Simulation summary

We ran SevenNet-l3i5+D3(BJ) (machine-learned potential) on orthorhombic Ba1 Hf2 O6 Sr1 (space group Amm2) (remark: doubtful) and found that its E_form is -3.47 eV atom⁻¹. When orthorhombic Ge1 Si1 V1 (space group F222) is calculated with MS2 (remark: doubtful: it includes the strain energy of another functional's geometry), the E_form is -0.25 eV atom⁻¹. We ran PBEsol on cubic Ir1 Mo1 Si1 (space group F-43m) and found that its E_form is -0.29 eV atom⁻¹. When tetragonal Al1 B1 P2 (space group P-4m2) is calculated with LDA, the E_form is -0.29 eV atom⁻¹. When orthorhombic O8 Ta1 V3 (space group Cmmm) is calculated with PBE, the E_form is -2.49 eV atom⁻¹. When tetragonal Bi1 O6 Sr2 Ta1 (space group P4/mmm) is calculated with PBEsol (remark: doubtful: it includes the strain energy of another functional's geometry), the E_form is -2.45 eV atom⁻¹. We ran PBE+D3(BJ) on monoclinic Cl8 Hf1 Zr1 (space group P2) and found that its E_form is -1.96 eV atom⁻¹. When NbSiC2 (space group P63mc) is calculated with MACE-MPA-0 (machine-learned potential), the E_form is -0.03 eV atom⁻¹. We ran r²SCAN on stumpflite (PtSb) (relaxed from P63/mmc) and found that its E_form is -0.44 eV atom⁻¹. As measured, it has a formation enthalpy of -105 kJ/mol (298.15 K, direct synthesis calorimetry). When trigonal Mo1 Re1 S3 Se1 (space group P3m1) is calculated with MACE-MPA-0 (machine-learned potential) (remark: doubtful: it includes the strain energy of another functional's geometry), the E_form is -0.51 eV atom⁻¹. When tetragonal Cd2 Co3 N2 Ni3 (space group P4mm) is calculated with BLYP (remark: doubtful: it includes the strain energy of another functional's geometry), the E_form is 0.02 eV atom⁻¹. We ran MACE-MPA-0 (machine-learned potential) on trigonal Hg1 Mn3 S1 Se1 Te2 (space group P3m1) and found that its E_form is -0.26 eV atom⁻¹. We ran PBE+D3(BJ) on rhombohedral Ge1 Mg2 O6 Sn1 (space group R3) and found that its E_form is -2.12 eV atom⁻¹. When orthorhombic Ag1 Mo1 (space group Cmmm) is calculated with PBE (remark: doubtful: it includes the strain energy of another functional's geometry), the E_form is 0.51 eV atom⁻¹. We ran PET-MAD-S 1.6 (machine-learned potential) on trigonal Al1 As3 In3 N1 (space group P3m1) and found that its E_form is -0.30 eV atom⁻¹. When monoclinic In2 Sb2 Se3 Te3 (space group Pm) is calculated with r²SCAN+D3(BJ) (remark: doubtful: it includes the strain energy of another functional's geometry), the E_form is -0.28 eV atom⁻¹. We ran PET-OMAD-S (machine-learned potential) on trigonal C1 N2 Nb2 Zr1 (space group P3m1) and found that its E_form is -1.21 eV atom⁻¹. When rhombohedral Ga2 N1 P1 (space group R3m) is calculated with PET-MAD-S 1.6 (machine-learned potential), the E_form is -0.31 eV atom⁻¹. When tetragonal Co2 Fe5 Mn1 Ni2 (space group P4/mmm) is calculated with PBE (remark: doubtful: it includes the strain energy of another functional's geometry), the E_form is 0.04 eV atom⁻¹. When trigonal Bi2 In1 N3 (space group P-3m1) is calculated with LDA (remark: doubtful: it includes the strain energy of another functional's geometry), the E_form is 0.39 eV atom⁻¹. When orthorhombic Pt1 Si2 Ti1 (space group Pmn21) is calculated with AM05, the E_form is -0.66 eV atom⁻¹. When CaS3 (space group Pmm2) is calculated with SevenNet-0 (machine-learned potential), the E_form is -0.81 eV atom⁻¹. When alpha-quartz SiO2 (space group P3221) is calculated with r²SCAN+D4, the E_form is -3.09 eV atom⁻¹. In the lab, it shows a formation enthalpy of -910.7 kJ/mol (alpha quartz, single crystal, 298.15 K). We ran LDA on Y4Sb2Se3 (space group P-43m) and found that its E_form is -0.97 eV atom⁻¹.